Computed values

We ran DFT-LDA on MoSiC<sub>2</sub> (No. 186) and found that its DOS within ~0.4 eV of E<sub>F</sub> is 0.440 states/eV per atom.

When TiHfCN (No. 123) is calculated with MACE-MPA-0 (machine-learned potential), the mean atomic volume is 11.1 Å^3/atom.

When WSeS (R3m) is measured, the optical gap is 1.84 eV (film, 1 layer, photoluminescence band centre). We ran PBE+D3(BJ) on WSeS (No. 160) ((1,1) superlattice) and found that its calculated E<sub>g</sub> is 0.83 eV.

In the lab, SrSe (Fm-3m) shows a volume of 30.23 Å³/atom (diffraction). When B1 SrSe is calculated with AM05, the mean atomic volume is 30.1 Å^3/atom.

We ran DFT (PBEsol) on Nb<sub>4</sub>AlGaC<sub>2</sub> (No. 187) ((1,1) superlattice) (remark: doubtful: it includes the strain energy of another functional's geometry) and found that its heat of formation is -0.60 eV/atom.

When ZnGeAsP (No. 81) ((2,2) superlattice) is calculated with DFT (PBEsol), the hole eff. mass (directional harmonic avg.) is 0.125 m0.

We ran MACE-MPA-0 (machine-learned potential) on Ga<sub>3</sub>AlN<sub>2</sub>Sb<sub>2</sub> (No. 8) and found that its Debye temperature from elastic wave velocities is 217.3 K.

We ran HSE06 hybrid DFT on a sheet of CdBr2 (two layers, turned 180°, Br over Br) and found that its calculated E<sub>g</sub> is 4.33 eV.

When CuPt-ordered GaP<sub>0.5</sub>As<sub>0.5</sub> is calculated with DFT-LDA (remark: doubtful: it includes the strain energy of another functional's geometry), the heat of formation is -0.35 eV/atom.

We ran PET-OMAD-S (machine-learned potential) on TiMoSi2 (P-6m2) and found that its bulk modulus K is 158 GPa.

We ran HSE06@PBE on a 2D form of GaS (2L, θ = 180°, S-over-hollow registry) and found that its ionization potential (IP) is 6.45 eV.

When a 2D form of BiSbSe<sub>3</sub> is calculated with r²SCAN+D3(BJ), the heat of formation is -0.29 eV/atom.